Formula, Symmetry, System, experimental value, Method, Remark, Result
Ag2Li, #164, -, -, PET-OMAD-S (machine-learned potential), -, "elastic stiffness constant C44 23.18 GPa; Poisson's ratio (Voigt–Reuss–Hill average) 0.309; isotropic aggregate VP 3.750 km/s; speed of sound (shear waves, polycrystal) 1.970 km/s; Debye temperature derived from elastic moduli 260.2 K"
Ga2InP3, #186, -, -, SevenNet-l3i5+D3(BJ) (machine-learned potential), -, "elastic stiffness constant C44 26.84 GPa; Poisson's ratio (Voigt–Reuss–Hill average) 0.291; estimated Vickers hardness (empirical correlation) 5.005 GPa; isotropic aggregate VP 5.066 km/s; speed of sound (shear waves, polycrystal) 2.749 km/s; Debye temperature derived from elastic moduli 326.4 K"
ordered Sn0.5Si0.5C, #156, constrained to the PbSiC2 lattice, -, MACE-MPA-0 (machine-learned potential), -, elastic stiffness constant C44 64.83 GPa
AlMo6Pt, #115, -, -, SevenNet-0 (machine-learned potential), -, elastic stiffness constant C44 51.18 GPa
AlCu2Ta, #99, -, -, PET-OMat-S (machine-learned potential), -, "elastic stiffness constant C44 107.8 GPa; Poisson's ratio (Voigt–Reuss–Hill average) 0.331; isotropic aggregate VP 4.730 km/s; speed of sound (shear waves, polycrystal) 2.380 km/s; Debye temperature derived from elastic moduli 328.2 K"
MoRuSi, #216, constrained to the MoCoSi lattice, -, DFT-PBEsol, -, "elastic stiffness constant C44 113.6 GPa; Poisson's ratio (Voigt–Reuss–Hill average) 0.393; isotropic aggregate VP 7.633 km/s; speed of sound (shear waves, polycrystal) 3.204 km/s; Debye temperature derived from elastic moduli 449.9 K"
GaSb, #186, constrained to the InSb lattice, "unstrained GaSb (F-43m): longitudinal speed of sound 4.3 km/s, transverse speed of sound 2.52 km/s, Debye temperature 266 K; unstrained GaSb (sphalerite, F-43m): Poisson's ratio 0.3", r²SCAN+D3(BJ), -, "elastic stiffness constant C44 23.14 GPa; Poisson's ratio (Voigt–Reuss–Hill average) 0.022; isotropic aggregate VP 3.386 km/s; speed of sound (shear waves, polycrystal) 2.367 km/s; Debye temperature derived from elastic moduli 234.8 K"
BaBi2MnNb, #119, -, -, SevenNet-0 (machine-learned potential), -, elastic stiffness constant C44 13.52 GPa
PbS2Sn, #123, -, -, DFT-PBE, doubtful, "elastic stiffness constant C44 19.88 GPa; Poisson's ratio (Voigt–Reuss–Hill average) 0.260; isotropic aggregate VP 3.894 km/s; speed of sound (shear waves, polycrystal) 2.218 km/s; Debye temperature derived from elastic moduli 247.8 K"
CaF2HfO2, #160, -, -, SevenNet-0 (machine-learned potential), -, "elastic stiffness constant C44 69.94 GPa; Poisson's ratio (Voigt–Reuss–Hill average) 0.307; isotropic aggregate VP 5.654 km/s; speed of sound (shear waves, polycrystal) 2.982 km/s; Debye temperature derived from elastic moduli 428.0 K"
L12 ZrIr3, Pm-3m, -, -, DFT-r2SCAN, -, "elastic stiffness constant C44 212.8 GPa; Poisson's ratio (Voigt–Reuss–Hill average) 0.262; isotropic aggregate VP 5.344 km/s; speed of sound (shear waves, polycrystal) 3.034 km/s; Debye temperature derived from elastic moduli 402.6 K"
Ga2AlP3, I-4m2, -, -, GFN1-xTB (tight binding), -, "elastic stiffness constant C44 47.14 GPa; Poisson's ratio (Voigt–Reuss–Hill average) 0.274; estimated Vickers hardness (empirical correlation) 5.590 GPa; isotropic aggregate VP 6.052 km/s; speed of sound (shear waves, polycrystal) 3.377 km/s; Debye temperature derived from elastic moduli 398.8 K"
bcc K, -, -, "C44 1.9 GPa (bcc, 298 K), Poisson's ratio 0.381 (Voigt-Reuss-Hill average of measured elastic constants)", revPBE, -, elastic stiffness constant C44 2.49 GPa; Poisson's ratio (Voigt–Reuss–Hill average) 0.337
ordered In0.75Al0.25N, #156, -, -, SevenNet-l3i5+D3(BJ) (machine-learned potential), -, elastic stiffness constant C44 48.83 GPa
Ta3Ni4, R-3, -, -, EAM (force field), -, elastic stiffness constant C44 69.74 GPa
In2GaP3, P3m1, -, -, GFN1-xTB (tight binding), -, elastic stiffness constant C44 26.44 GPa
Co3IrSi4, #146, -, -, DFT-r2SCAN, -, "elastic stiffness constant C44 106.5 GPa; Poisson's ratio (Voigt–Reuss–Hill average) 0.309; isotropic aggregate VP 6.678 km/s; speed of sound (shear waves, polycrystal) 3.509 km/s; Debye temperature derived from elastic moduli 520.6 K"
GaAlNP, P3m1, -, -, SevenNet-l3i5 (machine-learned potential), -, "elastic stiffness constant C44 37.90 GPa; Poisson's ratio (Voigt–Reuss–Hill average) 0.329; estimated Vickers hardness (empirical correlation) 5.585 GPa; isotropic aggregate VP 6.179 km/s; speed of sound (shear waves, polycrystal) 3.120 km/s; Debye temperature derived from elastic moduli 417.9 K"
FeCo2Pt4, R-3m, -, -, EAM (force field), -, elastic stiffness constant C44 58.24 GPa
AgNb4, #139, -, -, SevenNet-l3i5 (machine-learned potential), doubtful: it relaxed to a cell whose proportions differ from the given one's by over 8%, elastic stiffness constant C44 49.82 GPa
ordered Mg0.75Cd0.25, #221, constrained to the Mg3Tm lattice, "unstrained Mg0.75Cd0.25 (P63/mmc): Debye temperature 290 K (calorimetric, low-temperature limit)", r²SCAN+rVV10, -, "elastic stiffness constant C44 11.49 GPa; Poisson's ratio (Voigt–Reuss–Hill average) 0.282; isotropic aggregate VP 3.259 km/s; speed of sound (shear waves, polycrystal) 1.795 km/s; Debye temperature derived from elastic moduli 202.2 K"
δ-NNb, -, -, "C44 117 GPa (295 K, neutron scattering)", RPBE, -, elastic stiffness constant C44 72.24 GPa
CCrN4Nb4, #160, -, -, PET-OMat-S (machine-learned potential), -, "elastic stiffness constant C44 142.5 GPa; Poisson's ratio (Voigt–Reuss–Hill average) 0.288; isotropic aggregate VP 7.224 km/s; speed of sound (shear waves, polycrystal) 3.942 km/s; Debye temperature derived from elastic moduli 593.8 K"
ZnSnO2, I4mm, -, -, SevenNet-0+D3(BJ) (machine-learned potential), -, elastic stiffness constant C44 10.41 GPa; Poisson's ratio (Voigt–Reuss–Hill average) 0.409